formula & symmetry & experimental value & method & volume [Å³/atom] \\
\hline
CaAlSnN3 & R3m & - & r2SCAN meta-GGA & 12.3 \\
ZnAs$_{2}$N$_{4}$ & Fd$\bar{3}$m & - & r2SCAN meta-GGA & 10.2 \\
AlLuF$_{6}$ & P2$_{1}$/m & - & r2SCAN meta-GGA & 10.9 \\
InNi$_{3}$As & P$\bar{6}$m2 & - & r2SCAN meta-GGA & 14.1 \\
TaNa$_{2}$AsO$_{6}$ & Fm$\bar{3}$m & - & r2SCAN meta-GGA & 10.8 \\
InZnPt$_{4}$Si & P4/mmm & - & r2SCAN meta-GGA & 15.7 \\
CuPt-ordered In$_{0.5}$Ga$_{0.5}$P & - & - & r2SCAN meta-GGA & 23.0 \\
PbPd$_{5}$CsS$_{2}$ & P4/mmm & - & DFT (PBEsol) & 19.6 \\
Zr5As3P & P63/mcm & - & r2SCAN meta-GGA & 18.5 \\
Mn$_{3}$Cl$_{8}$ & P2 & - & r2SCAN+rVV10 & 22.3 \\
Bi$_{2}$PbS$_{4}$ & R$\bar{3}$m & Bi2PbS4 (Pnma): volume 24.86 Å³/atom (diffraction) & r2SCAN meta-GGA & 27.1 \\
BeSi$_{2}$As$_{2}$ & I$\bar{4}$m2 & - & r2SCAN meta-GGA & 19.2 \\